Computed values

Formula	Space group	Case	Functional	Remark	Result	experimental value
TaTiW<sub>2</sub>	No. 225	-	vdW-DF2	-	C<sub>44</sub> 55.44 GPa; Hill-averaged Poisson ratio 0.374; longitudinal sound velocity v<sub>l</sub> (polycrystalline) 4.359 km s⁻¹; speed of sound (shear waves, polycrystal) 1.954 km s⁻¹; Debye temperature from elastic constants 252.6 K	-
LiBa2Fe2N3	C2/c	-	MACE-MPA-0 (machine-learned potential)	-	formation enthalpy -0.49 eV/atom	-
PtTe	P63/mmc	-	HSE	-	DOS within ~0.2 eV of E<sub>F</sub> 0.414 states/eV per atom; mean Fermi speed 8.155 10⁵ m/s	-
LaMoN<sub>3</sub>	No. 40	-	PET-OMAD-S (machine-learned potential)	-	formation enthalpy -0.81 eV/atom	-
C14H14I6Sn	Cc	-	GGA-PBEsol	-	average electron effective mass 0.37 m_0	-
Zn<sub>3</sub>In<sub>3</sub>Si<sub>2</sub>TaO<sub>14</sub>	No. 150	-	MACE-MPA-0 (machine-learned potential)	-	formation enthalpy -2.09 eV/atom	-
TiO<sub>2</sub> (titania)	No. 40	keeping the GeO<sub>2</sub> lattice	HSE	-	calculated smallest direct gap 5.855 eV; median photon energy hν for optical transitions 8.637 eV	unstrained TiO2 (anatase, I41/amd): smallest direct gap = 3.5 eV
CN<sub>2</sub>OTe<sub>2</sub>	No. 19	-	rev-vdW-DF2	-	median photon energy hν for optical transitions 1.840 eV	-
C<sub>9</sub>Cl<sub>5</sub>N	No. 2	-	r²SCAN	-	hole effective mass m<sub>h</sub>* harmonically averaged over directions 2.824 m_0	-
Y<sub>3</sub>GaO<sub>6</sub>	No. 36	(001)-plane biaxial strain: +1%	HSE	-	lattice parameter along the a axis 8.919 Å; b-axis length 11.20 Å; c 5.361 Å; density 5.365 g/cm^3; average nearest-neighbor distance ⟨d<sub>NN</sub>⟩ 2.031 Å; shortest Y–neighbor distance in the first coordination shell 2.195 Å	Y3GaO6 (Cmc21): a = 8.843, b = 11.098, c = 5.398 Å (powder, 295 K, X-ray diffraction, on the paper's own axes)
ScAgLiAl	No. 216	-	BEEF-vdW	without LO-TO splitting	top zone-centre optical mode 388 cm^-1	-
Nb<sub>2</sub>VW	No. 123	-	r²SCAN	-	B<sub>0</sub> 206 GPa	-
Zr<sub>5</sub>B<sub>4</sub>	No. 166	-	r²SCAN	-	DOS within ~0.2 eV of E<sub>F</sub> 0.663 states/eV per atom	-
Li<sub>2</sub>PbF<sub>6</sub> (lithium hexafluoroplumbate(IV))	No. 146	-	DFT-LDA	-	average electron effective mass 1.01 m_0	-
KGeVCl<sub>6</sub>	No. 5	up-up-down-down magnetic structure	SCAN0	-	maximum local spin moment 1.893 μB	-
Zr2VAg	P4/mmm	-	DFT-LDA	-	DOS within ~0.2 eV of E<sub>F</sub> 1.061 states/eV per atom; mean Fermi speed 2.995 10⁵ m/s	-
MgAg<sub>2</sub>Sn	No. 123	-	DFT-LDA	-	mean atomic volume 18.2 Å3/atom	-
chalcopyrite zinc tin diphosphide	-	(110)-plane biaxial strain: +3%	GGA-PBEsol	-	strain energy 18.00 meV/atom; average in-plane stress (tensile positive) 4.261 GPa	-
MgZr<sub>3</sub>C	No. 221	-	GGA-PBEsol	-	Hill-averaged Poisson ratio 0.222; longitudinal sound velocity v<sub>l</sub> (polycrystalline) 6.675 km s⁻¹; speed of sound (shear waves, polycrystal) 3.992 km s⁻¹; Debye temperature from elastic constants 493.5 K	-
Sc3Ga2Al2N7	R3m	+2.4% uniaxial strain along [11-20]	vdW-DF2	-	calculated bandgap energy 0.82 eV	-
W<sub>6</sub>PtCu	No. 123	-	GGA-PBEsol	-	DOS within ~0.2 eV of E<sub>F</sub> 0.614 states/eV per atom	-
Mg<sub>2</sub>Y<sub>3</sub>	No. 123	at 1.5 GPa	r²SCAN	-	lattice parameter along the a axis 3.722 Å; c 20.21 Å; density 3.741 g/cm^3; average nearest-neighbor distance ⟨d<sub>NN</sub>⟩ 3.289 Å; shortest Mg–neighbor distance in the first coordination shell 3.254 Å; longest Mg–X distance (X = first-shell neighbor) 3.268 Å	-
C7H10O5	P21	at 1 GPa	HSE06+D3(BJ)	-	calculated smallest direct gap 6.332 eV	-
C<sub>4</sub>H<sub>8</sub>N<sub>10</sub>O<sub>8</sub>	No. 2	at 3 GPa	r2SCAN+D3(BJ)	-	mean atomic volume 8.5 Å3/atom	C4H8N10O8 (P-1) at ambient pressure: volume = 9.79 Å³/atom (296 K, diffraction)
NbRu5CoAl5	I-4m2	-	r²SCAN	-	lattice parameter along the a axis 4.238 Å; c 17.93 Å; density 8.168 g/cm^3; average nearest-neighbor distance ⟨d<sub>NN</sub>⟩ 2.575 Å; shortest Al–neighbor distance in the first coordination shell 2.550 Å; longest Al–X distance (X = first-shell neighbor) 3.064 Å	-
Nb<sub>2</sub>AlW<sub>12</sub>	No. 87	shear strain of +3% between the [110] and [001] directions	r2SCAN+SOC	-	DOS within ~0.4 eV of E<sub>F</sub> 0.508 states/eV per atom	-
CsHgAlCl<sub>6</sub>	No. 149	-	GGA-PBEsol	-	formation enthalpy -1.39 eV/atom	-
rhombohedral dichromium triselenide	-	(0001)-plane biaxial strain: -1%	optB86b-vdW	-	DOS within ~0.2 eV of E<sub>F</sub> 0.219 states/eV per atom; spin polarisation in the vicinity of the Fermi level 79.18 %; maximum local spin moment 2.974 μB	unstrained Cr2Se3 (R-3): ordered moment = 2.6 μB (for Cr, 6.5 K, quoted from the magnetic structure study of Adachi et al.)
ScB<sub>2</sub> (scandium diboride)	No. 63	-	GGA-PBEsol	-	mean atomic volume 11.4 Å3/atom	ScB2 (P6/mmm): volume = 10.08 Å³/atom (diffraction)
In<sub>7</sub>GaSb<sub>5</sub>As<sub>3</sub>	No. 156	-	MACE-MPA-0+D3(BJ) (machine-learned potential)	-	mean atomic volume 31.8 Å3/atom	-
stannite-type Cu<sub>2</sub>HgGeS<sub>4</sub>	-	-	HISS	-	calculated bandgap energy 1.65 eV	Cu2HgGeS4 (high-temperature orthorhombic, Pmn21): band gap = 1.6 eV
TaV<sub>2</sub>MoO<sub>6</sub>	No. 146	(0001)-plane biaxial strain: +0.8%	GGA-PBEsol	doubtful	mean atomic volume 10.3 Å3/atom	-